Simulation summary

[PBEsol] Zr5Si2C3 (R-3m, #166), same cell size and shape as Zr5Ga2C3 (remark: doubtful): DOS within ~0.2 eV of E_F = 0.295 states/eV per atom
[LDA] Zr2Ir2Al3Ga (Cm), +2% biaxial strain in the (010) plane: DOS within ~0.2 eV of E_F = 0.457 states/eV per atom
[PBEsol] NiCu3Ru5 (Imm2, #44), under biaxial strain of +1% in the (001) plane, other dimensions fixed: DOS within ~0.2 eV of E_F = 0.971 states/eV per atom, energy difference ΔE with respect to the unstrained lattice = 4.428 meV atom⁻¹, average in-plane stress (σ_xx + σ_yy)/2 (tensile > 0) = 5.746 GPa
[HSE06] VCo3 (Pm-3m), +2.4% biaxial strain in the (001) plane: DOS within ~0.2 eV of E_F = 0.321 states/eV per atom, ⟨v_F⟩ = 4.975 10⁵ m/s
[PBEsol] MgPt4PdSb (P4/mmm, #123), biaxially strained by -0.75% in the (001) plane: DOS within ~0.2 eV of E_F = 0.370 states/eV per atom, energy difference ΔE with respect to the unstrained lattice = 1.592 meV atom⁻¹, average in-plane stress (σ_xx + σ_yy)/2 (tensile > 0) = -1.741 GPa
[PBEsol] TaV2MoO6 (R3, #146), biaxially strained by +1.6% in the (0001) plane: DOS within ~0.2 eV of E_F = 0.440 states/eV per atom, spin polarization ratio near the Fermi energy = 73.94 %, largest local magnetic moment (spin contribution) = 1.373 μ_B
[r2SCAN] orthorhombic Np: DOS within ~0.2 eV of E_F = 2.087 states/eV per atom, isotropic shear modulus μ (Hill approximation) = 110.5 GPa, E_Hill = 269.1 GPa, polycrystalline Poisson's ratio ν (Hill average) = 0.218, polycrystalline longitudinal elastic wave velocity v_l = 3.760 km/s, transverse acoustic velocity v_T in polycrystalline form = 2.259 km/s; vs experimental value: shear modulus = 82 GPa (polycrystal, 298 K, From ultrasonic shear speed), Young's modulus = 200 GPa (polycrystal, 298 K, From ultrasonic longitudinal and shear speeds), Poisson's ratio = 0.22 (polycrystal, 298 K, From ultrasonic longitudinal and shear speeds), longitudinal speed of sound = 3.34 km/s (polycrystal, 298 K, Ultrasonic pulse overlap), transverse speed of sound = 2 km/s (polycrystal, 298 K, Ultrasonic pulse overlap)
[LDA] PuRh3 (Pm-3m, #221): DOS within ~0.2 eV of E_F = 4.176 states/eV per atom, ⟨v_F⟩ = 1.013 10⁵ m/s
[rev-vdW-DF2] Al2B3N4As (Imm2, #44): DOS within ~0.2 eV of E_F = 0.099 states/eV per atom
[BEEF-vdW] ScTaCoSi2 (C2/m), at 2 GPa: DOS within ~0.2 eV of E_F = 0.664 states/eV per atom
[LDA] rock-salt CdO, biaxially strained by +2% in the (001) plane: DOS within ~0.2 eV of E_F = 0.178 states/eV per atom, ⟨v_F⟩ = 2.409 10⁵ m/s, energy difference ΔE with respect to the unstrained lattice = 6.776 meV atom⁻¹, average in-plane stress (σ_xx + σ_yy)/2 (tensile > 0) = 4.062 GPa
[LDA] tetragonal MoB, -3% uniaxial strain parallel to [001]: DOS within ~0.2 eV of E_F = 0.328 states/eV per atom
[TASK] Nb3Al2Mo4 (P-3m1, #164), -4.5% uniaxial strain parallel to [1-100]: DOS within ~0.2 eV of E_F = 0.533 states/eV per atom
[PBEsol] EuAu (Cmcm) (remark: doubtful: the average over energy may be far from the value at the Fermi level itself, and can even change the other way): DOS within ~0.2 eV of E_F = 2.331 states/eV per atom
[vdW-DF] LiZrPdIn (P4/nmm, #129): DOS within ~0.2 eV of E_F = 0.394 states/eV per atom
[LDA] SnTe3 (P4/nmm), started as P21/m: DOS within ~0.2 eV of E_F = 0.460 states/eV per atom, relative total energy (P4/nmm phase taken as zero) = 0.00 meV atom⁻¹
[TM] VNb2TiN4 (P3m1, #156) (remark: doubtful: the average over energy may be far from the value at the Fermi level itself, and can even change the other way): DOS within ~0.2 eV of E_F = 0.494 states/eV per atom
[PBEsol] Sc5HfLi4 (P4/mmm): DOS within ~0.2 eV of E_F = 1.485 states/eV per atom, isotropic shear modulus μ (Hill approximation) = 17.46 GPa, E_Hill = 45.41 GPa, elastic tensor component C11 = 69.06 GPa, elastic tensor component C12 = 28.10 GPa, elastic tensor component C13 = 34.47 GPa
[LDA] TiRu3 (Imm2, #44): DOS within ~0.2 eV of E_F = 0.979 states/eV per atom, ⟨v_F⟩ = 3.644 10⁵ m/s
[r2SCAN] PdCu3Au (Cm, #8), 8 GPa: DOS within ~0.2 eV of E_F = 0.298 states/eV per atom
[LDA] InScBi (P4/nmm, #129), same cell size and shape as MgScBi: DOS within ~0.2 eV of E_F = 0.897 states/eV per atom
[LDA] GeSn6C (Amm2, #38): DOS within ~0.2 eV of E_F = 0.300 states/eV per atom
[rVV10] In2B2NAs3 (Amm2, #38), 9 GPa: DOS within ~0.2 eV of E_F = 0.408 states/eV per atom
[PBEsol] Pt2Ni2Ru3Rh (I4mm, #107): DOS within ~0.2 eV of E_F = 1.211 states/eV per atom
[HSE06+D3(BJ)] 2H-NbS2 (P63/mmc): DOS within ~0.2 eV of E_F = 0.711 states/eV per atom, isotropic shear modulus μ (Hill approximation) = 30.74 GPa, E_Hill = 79.76 GPa, relative total energy (R3m phase taken as zero) = 5.80 meV atom⁻¹, polycrystalline Poisson's ratio ν (Hill average) = 0.297
[r2SCAN-L] Lu6PdIn2 (P-62m): DOS within ~0.2 eV of E_F = 1.166 states/eV per atom
[r2SCAN] MoNi3 (R-3m, #166): DOS within ~0.2 eV of E_F = 1.258 states/eV per atom, ⟨v_F⟩ = 3.105 10⁵ m/s, spin polarization ratio near the Fermi energy = -49.88 %, largest local magnetic moment (spin contribution) = 0.712 μ_B
[r2SCAN] La3Ru2Ge3 (C2/m, #12): DOS within ~0.2 eV of E_F = 0.473 states/eV per atom
[GAM] Ti2Pd5Cu (I4/mmm, #139), same cell size and shape as Mn2Pd5Cu: DOS within ~0.2 eV of E_F = 1.184 states/eV per atom, spin polarization ratio near the Fermi energy = 82.75 %, largest local magnetic moment (spin contribution) = 0.519 μ_B
[HSE06] Ti2Rh2CoCuAl2 (P-4m2, #115): DOS within ~0.2 eV of E_F = 0.413 states/eV per atom, spin polarization ratio near the Fermi energy = 29.77 %, largest local magnetic moment (spin contribution) = 1.705 μ_B
[LDA] 1T-TaS2 (P-3m1, #164): DOS within ~0.2 eV of E_F = 0.450 states/eV per atom, ⟨v_F⟩ = 5.785 10⁵ m/s
[WC] Ti3Mo2C2N3 (R3m), at 16 GPa: DOS within ~0.2 eV of E_F = 0.416 states/eV per atom